Within SCAN, PbAl2ZrO6 [#123] is found to have a calculated E_gap of 2.25 eV.

Within GGA-PBE, TeSe2 [#96] (+2% isotropic strain within the (110) plane) is found to have an ε_⊥ (normal to the (110) plane) of -0.570 %.

Within WC, tetragonal PbTiO3 is found to have a volume per atom of 12.4 Å³ per atom. Experiment gives it a volume of 12.66 Å³/atom (90 K, diffraction).

BNbC2 [P3m1] was studied in GGA-PBEsol, where its volume per atom equals 10.0 Å³ per atom.

A 2D slab of ZnIn2S4 (-1.5% uniaxial strain along the shortest lattice vector) was studied in GGA-PBE, where its energy difference ΔE with respect to the unstrained lattice equals 0.865 meV/atom and its σ_2D (uniaxial, tensile positive) equals -1.197 N/m.

Within GGA-PBE, hexagonal WSi2 [P6222] is found to have a formation energy of -0.27 eV atom⁻¹. Experiment gives WSi2 (MoSi2-type, C11b, I4/mmm) a formation enthalpy of -92 kJ/mol (298 K).

Within GGA-PBEsol, Fe5CoNi4 [#10] ((001) plane strained biaxially by +1%, remaining dimensions unchanged) is found to have a N(E) within ~0.2 eV of E_F of 0.787 states/eV per atom, a spin polarization ratio near the Fermi energy of -37.96 %, a largest on-site spin moment of 2.565 μB, an energy difference ΔE with respect to the unstrained lattice of 3.407 meV/atom and an avg. in-plane stress (+ = tension) of 4.748 GPa.

Hf3Nb2C5 [#166] ((0001) plane strained biaxially by +2.4%, remaining dimensions unchanged) was studied in LDA, where its N(E) within ~0.2 eV of E_F equals 0.264 states/eV per atom, its energy difference ΔE with respect to the unstrained lattice equals 27.57 meV/atom and its avg. in-plane stress (+ = tension) equals 15.32 GPa.

ordered Hf0.6Zr0.4C [#12] (+1.6% [001] uniaxial strain) was studied in GGA-PBE, where its maximum first-shell bond length around carbon equals 2.357 Å and its average lateral strain equals -0.331 %.

Within r²SCAN, Au7Ag [#47] is found to have a N(E_F) of 0.270 states/eV per atom.

Y2Re2AlSb [Amm2] was studied in r²SCAN, where its volume per atom equals 21.0 Å³ per atom.

Within revPBE, La2YLuO6 [#156] (remark: doubtful) is found to have a hole effective mass (harmonic mean over directions) of 3.972 m_0.

ErCr6Ge6 [#191] was studied in GGA-PBE, where its formation energy equals -0.19 eV atom⁻¹.

Within SevenNet-l3i5 (machine-learned potential), Zn3InAlO6 [#160] is found to have a volume per atom of 11.9 Å³ per atom.

BiSbTe3 [#10] (+2% [010] uniaxial strain) was studied in PBE+D3(BJ), where its volume per atom equals 33.1 Å³ per atom.

ordered ZnS0.6Te0.4 [#5] (+3% [010] uniaxial strain) was studied in PET-OMat-S (machine-learned potential), where its energy difference ΔE with respect to the unstrained lattice equals 3.263 meV/atom and its uniaxial stress (tension positive) equals 1.512 GPa.

rutile-type SiO2 (at 3 GPa) was studied in GGA-PBE, where its static dielectric constant equals 11.1. In experiments on SiO2 (amorphous) at ambient pressure, the static permittivity is 3.78 (298 K).

Ti6CN5 [#12] (+2.25% isotropic strain within the (100) plane) was studied in r²SCAN, where its a equals 5.167 Å, its unit-cell parameter b equals 9.229 Å, its unit-cell parameter c equals 5.330 Å, its ρ_calc equals 5.140 g/cm³, its mean nearest-neighbour distance equals 2.122 Å and its minimum distance from N to its nearest neighbors equals 2.137 Å.

Within PET-OMat-S (machine-learned potential), ordered In0.5Ga0.25Al0.25N [#6] is found to have a formation energy of -0.38 eV atom⁻¹.

Within PBEsol+D3, InAlSb2 [R3m] (+4.5% shear strain between [1-100] and [0001]) (remark: without LO-TO splitting) is found to have a highest optical phonon frequency at Γ of 317 1/cm.

Within r²SCAN, ordered W0.25Mo0.75N [#12] is found to have a minimum distance from Mo to its nearest neighbors of 2.147 Å and a maximum first-shell bond length around molybdenum of 2.219 Å.

Within PET-OMat-S (machine-learned potential), EuZn3 [#225] is found to have a volume per atom of 19.7 Å³ per atom.

L11 PdPt [R-3m] was studied in SevenNet-l3i5 (machine-learned potential), where its volume per atom equals 15.5 Å³ per atom.

Within r²SCAN, ordered In0.5Al0.5P0.5Sb0.5 [#160] (-1% isotropic strain within the (0001) plane) (remark: without LO-TO splitting) is found to have a highest optical phonon frequency at Γ of 418 1/cm.

Within MACE-MPA-0 (machine-learned potential), Pb2SiN4 [#74] is found to have a formation energy of 0.31 eV atom⁻¹.

Within GGA-PBE, L10 PdZn [P4/mmm] (+0.8% uniaxial strain along [001]) is found to have a lowest zone-center optical phonon frequency (negative if imaginary) of 144.8 1/cm.

ZrTiN2O [#9] (-1% isotropic strain within the (001) plane) was studied in GGA-PBE, where its calculated E_gap equals 1.68 eV.

Within SevenNet-0 (machine-learned potential), PtNi3 [#12] (+1% [010] uniaxial strain) is found to have a volume per atom of 12.2 Å³ per atom.

Within PET-OMat-S (machine-learned potential), delta-AuSn [P63/mmc] is found to have a formation energy of -0.21 eV atom⁻¹. As measured, AuSn (P63/mmc) has a formation enthalpy of -30.5 kJ/mol (hexagonal, 298 K).

ScNi5 [P6/mmm] was studied in SevenNet-l3i5 (machine-learned potential), where its formation energy equals -0.30 eV atom⁻¹.

NiZnSe2 [R-3m] (-0.8% biaxial strain in the (0001) plane) was studied in r²SCAN, where its volume per atom equals 16.8 Å³ per atom.

Within MACE-MPA-0 (machine-learned potential), ordered Ge0.25Si0.75O2 [#81] is found to have a formation energy of -2.68 eV atom⁻¹.